{"compound": "MgZn3Te4", "system": "(11-20) film, about 11 Å thick, with O for the outermost Te", "method": "HISS", "calculated E_g^dir [eV]": 3.039}
{"compound": "Mg2SSe", "space_group": "I-42d", "system": "(110) surface, 12.3 Å film", "method": "GAM", "calculated E_g^dir [eV]": 2.861}
{"compound": "triclinic CaS5Sn2", "space_group": "P-1", "method": "hybrid DFT (HSE06)", "calculated E_g^dir [eV]": 1.740}
{"compound": "monoclinic Se3Ta2(010) slab", "space_group": "P21/m", "system": "10.1 Å thick", "method": "hybrid DFT (HSE06)", "calculated E_g^dir [eV]": 0.506}
{"compound": "orthorhombic potassium cuprate(III)", "space_group": "Cmcm", "system": "(100) slab, 4.5 Å thick", "method": "hybrid DFT (HSE06)", "calculated E_g^dir [eV]": 3.502}
{"compound": "orthorhombic Cs3O2S2V", "space_group": "Imm2", "method": "HISS", "calculated E_g^dir [eV]": 3.849}
{"compound": "monoclinic F6SrZn2", "space_group": "C2/m", "method": "r²SCAN+SOC", "calculated E_g^dir [eV]": 5.477}
{"compound": "La3AgO6", "space_group": "P2/m", "system": "(110) surface, 12.7 Å film", "method": "HSEsol", "calculated E_g^dir [eV]": 2.462}
{"compound": "monoclinic AlGa2InO6(010) slab", "space_group": "C2/c", "system": "9.0 Å thick", "method": "DFT (r2SCAN)", "calculated E_g^dir [eV]": 1.763}
{"compound": "monoclinic Al2In3P3Sb2", "space_group": "Cm", "method": "r²SCAN+rVV10+SOC", "calculated E_g^dir [eV]": 0.870}
{"compound": "orthorhombic Bi3S6Sb", "space_group": "Cmc21", "method": "DFT (r2SCAN)", "calculated E_g^dir [eV]": 1.684}
{"compound": "trigonal yttrium fluoride(0001) slab", "space_group": "P-3c1", "system": "3.5 Å thick", "method": "hybrid DFT (HSE06)", "calculated E_g^dir [eV]": 8.469}
{"compound": "tetragonal As4Cd2SiSn(100) slab", "space_group": "I-4", "system": "6.0 Å thick", "method": "hybrid DFT (HSE06)", "calculated E_g^dir [eV]": 1.573}
{"compound": "tetragonal N3Sc2Y(100) slab", "space_group": "P4/nmm", "system": "6.5 Å thick", "method": "DFT-PBEsol", "calculated E_g^dir [eV]": 0.976}
{"compound": "trigonal Mg5P4Sr(11-20) slab", "space_group": "P-3m1", "system": "8.4 Å thick", "method": "hybrid DFT (HSE06)", "calculated E_g^dir [eV]": 2.002}
{"compound": "monoclinic As2Ga5P2Sb(100) slab", "space_group": "C2", "system": "17.9 Å thick", "method": "hybrid DFT (HSE06)", "calculated E_g^dir [eV]": 1.635}
{"compound": "monoclinic Cd5SSe2Te2(010) slab", "space_group": "Cm", "system": "4.4 Å thick", "method": "hybrid DFT (HSE06)", "calculated E_g^dir [eV]": 2.788}
{"compound": "monoclinic BiLuO4(001) slab", "space_group": "P2/c", "system": "10.8 Å thick", "method": "HISS", "calculated E_g^dir [eV]": 3.162}
{"compound": "cubic Cl6KV(110) slab", "space_group": "F-43m", "system": "10.2 Å thick", "method": "hybrid DFT (HSE06)", "calculated E_g^dir [eV]": 2.044}
{"compound": "RbIO3", "space_group": "Pmn21", "system": "(110) surface, 10.9 Å film", "method": "MS1", "calculated E_g^dir [eV]": 3.689, "experiment": "bulk RbIO3 (R3m): optical gap = 4.0 eV (at an unstated temperature)"}
{"compound": "orthorhombic silver gallium oxide(010) slab", "space_group": "Pna21", "system": "3.5 Å thick", "method": "r²SCAN+rVV10+SOC", "calculated E_g^dir [eV]": 1.649, "experiment": "bulk AgGaO2 (β, Pna21): band gap = 2.1 eV"}
{"compound": "In5NP2Sb2", "space_group": "R3m", "system": "(11-20) surface, 8.4 Å film", "method": "HSEsol", "calculated E_g^dir [eV]": 0.932}
{"compound": "KCaBr3", "space_group": "R-3", "system": "(10-11) surface, 12.5 Å film", "method": "HSE12", "calculated E_g^dir [eV]": 5.596}
{"compound": "rhombohedral AgSSeY", "space_group": "R-3m", "method": "hybrid DFT (HSE06)", "calculated E_g^dir [eV]": 2.503}